Simulation summary

Compound & Space group & System & Theory & Remark & Result & observed \\
\hline
TaNbMoWSe$_{8}$ & Pm, no. 6 & - & r²SCAN+D3(BJ) & - & ρ 7.744 g cm⁻³; ⟨d$_{NN}$⟩ 2.555 Å; a-axis lattice constant 5.865 Å; b 3.381 Å; unit cell dimension c 12.96 Å; β (conventional cell) 98.66 deg & - \\
La2O3 & Pnma & - & DFT (PBEsol) & - & mean atomic volume 15 Å³ per atom & La2O3 (Ia-3): volume = 18.62 Å³/atom (diffraction) \\
marcasite-type nickel diselenide (100) & Pnnm, no. 58 & 9.7 Å thin film & hybrid DFT (HSE06) & - & calculated E$_{g}$ 0.0 eV & - \\
BPSe$_{4}$ (100) & I-4, no. 82 & 5.6 Å thin film & TM & - & ionization potential 5.7 eV & - \\
Ti3Sb & I4/mcm & (101) surface, 7.0 Å film & MS-PBEl & doubtful: it includes the strain energy of another functional's geometry & surface energy 1.6 J m-2 & - \\
CsCl-type RuSi & Pm-3m & In substituting for Si, 1 in 16 & DFT (r2SCAN) & - & density of states N(E) averaged over approximately E$_{F}$ ± 0.4 eV 0.137 states/eV per atom & - \\
Ca$_{6}$S$_{2}$OCl$_{6}$ & P-31m, no. 162 & - & PBEsol+D3 & - & mean atomic volume 23 Å³ per atom & - \\
CdPb$_{3}$S$_{4}$ & Pm-3m, no. 221 & - & DFT (r2SCAN) & doubtful: it includes the strain energy of another functional's geometry & mixing enthalpy with respect to Fm-3m PbS and Fm-3m CdS 52.63 meV per atom & - \\
GaAlP2 & C2/m & (100) surface, 6.4 Å film & HSE12s & - & electron affinity (EA) 2.9 eV & - \\
CaNiGa2 & Cmcm & - & DFT (LDA) & - & density of states N(E) averaged over approximately E$_{F}$ ± 0.2 eV 0.468 states/eV per atom & - \\
GaAlSe$_{3}$ (11-20) & R3c, no. 161 & 6.4 Å thin film & DFT (PBEsol) & - & ⟨d$_{NN}$⟩ 2.436 Å; extent of the slab's atomic coordinates along the surface normal 5.534 Å; shortest nearest-neighbor distance 2.407 Å & - \\
Ge$_{2}$N$_{2}$O & Cmc2$_{1}$, no. 36 & P at the N position (PN), 4.17% P doping & hybrid DFT (HSE06) & - & a-axis lattice constant 9.374 Å; b 5.809 Å; unit cell dimension c 5.164 Å; average distance from the impurity site to the 3 nearest atoms 2.234 Å; volume change per atom 1.156 % & - \\
AgInBi (001) & Immm, no. 71 & 5.9 Å thin film & DFT (r2SCAN) & - & density of states N(E) averaged over approximately E$_{F}$ ± 0.2 eV 0.717 states/eV per atom & - \\
TiPt4Se5Te5 & P3m1 & - & rVV10 & - & density of states N(E) averaged over approximately E$_{F}$ ± 0.4 eV 0.463 states/eV per atom; spin polarization near E$_{F}$ 8.33 %; max. atomic spin moment m$_{s}$ 0.194 μB & - \\
Rb2NaCrF6 & Fm-3m & Ba substituting for Rb, 1 in 6 & r²SCAN0 & - & calculated largest spacing between adjacent energy levels near the Fermi level 3.942 eV; calculated HOMO-LUMO gap 0.000 eV; net spin magnetization integrated over the cell 10 μB; max. atomic spin moment m$_{s}$ 2.993 μB & - \\
HfSnGe$_{2}$O$_{8}$ (010) & Cmmm, no. 65 & 9.9 Å thin film & r²SCAN+rVV10 & - & ionization potential 7.4 eV & - \\
In$_{4}$Al$_{2}$P$_{2}$Sb$_{3}$As & Pm, no. 6 & - & DFT (PBEsol) & - & median of the optical transition energies 3.344 eV; mixing enthalpy with respect to Pm In$_{2}$AlPAs$_{2}$ and Pm In$_{2}$AlPSb$_{2}$ 3.328 meV per atom & - \\
Ta$_{5}$W$_{4}$Cu (110) & P4/mmm, no. 123 & 9.1 Å thin film & r²SCAN+SOC & - & E$_{vac}$ − E$_{F}$ 4.8 eV & - \\
RhPtGe & F-43m & (110) surface, 10.1 Å film & hybrid DFT (HSE06) & - & E$_{vac}$ − E$_{F}$ 4.9 eV & - \\
Ti$_{2}$GaC MAX phase & P6$_{3}$/mmc, no. 194 & Pt at the Ga position (PtGa), substitution level 1/8 & r²SCAN+rVV10 & - & density of states N(E) averaged over approximately E$_{F}$ ± 0.4 eV 0.452 states/eV per atom & - \\
V$_{3}$W$_{3}$Cr$_{2}$ (010) & Immm, no. 71 & 10.7 Å thin film & DFT (r2SCAN) & - & ⟨d$_{NN}$⟩ 2.541 Å; extent of the slab's atomic coordinates along the surface normal 8.617 Å; shortest nearest-neighbor distance 2.463 Å & - \\
Rb$_{2}$PdO$_{2}$ (010) & Cmc2$_{1}$, no. 36 & 16.8 Å thin film & r²SCAN+D3(BJ) & - & surface energy 0.8 J m-2 & - \\
TaSi2C3 & Cm & - & DFT (r2SCAN) & - & density of states N(E) averaged over approximately E$_{F}$ ± 0.4 eV 0.249 states/eV per atom & - \\
AlB2AsPSb & Cm & - & DFT (PBEsol) & - & polycrystalline longitudinal elastic wave velocity v$_{l}$ 6.640 km/s; speed of sound (shear waves, polycrystal) 3.990 km/s; Debye temperature (elastic) 508.0 K; harmonic average of the effective mass of holes over crystal directions 0.275 mₑ & - \\
Ti$_{5}$Se$_{4}$ & I4/m, no. 87 & Hf at the Ti position (HfTi) (7-fold site), substitution level 1/15 & optB88-vdW & - & density of states N(E) averaged over approximately E$_{F}$ ± 0.4 eV 0.783 states/eV per atom & - \\
Cd$_{4}$HgTe$_{5}$ & Cm, no. 8 & - & hybrid DFT (HSE06) & - & calculated direct band gap 1.142 eV & Cd4HgTe5 (alloy, F-43m): band gap = 1.05 eV (300 K, optical transmission) \\
AuCu I & - & vanadium at the Cu position, substitution level 1/16 & r²SCAN+rVV10 & - & substitution energy 0.3 eV & - \\
BaSrFe$_{4}$Se$_{8}$ & P4/m, no. 83 & - & LAK & not the ground state & calculated E$_{g}$ 0.0 eV & - \\
GaAl2P2Sb & Cm & (010) surface, 8.0 Å film & r²SCAN-L & doubtful: it includes the strain energy of another functional's geometry & surface energy 0.7 J m-2 & - \\
Cd$_{7}$HgS$_{4}$Se$_{4}$ & P1, no. 1 & neutral S vacancy defect (VS) (site 2 of 4), 32-atom host supercell, chemical potentials taken from the elemental phases & PET-MAD-S 1.6 (machine-learned potential) & - & defect formation energy 2.2 eV & - \\
SrCaGa2 & Amm2 & (110) surface, 9.1 Å film & DFT (PBEsol) & - & surface energy 0.7 J m-2 & - \\
K$_{2}$NaZnF$_{6}$ (110) & Fm-3m, no. 225 & 11.7 Å thin film & BEEF-vdW & doubtful: it includes the strain energy of another functional's geometry & surface energy 0.5 J m-2 & - \\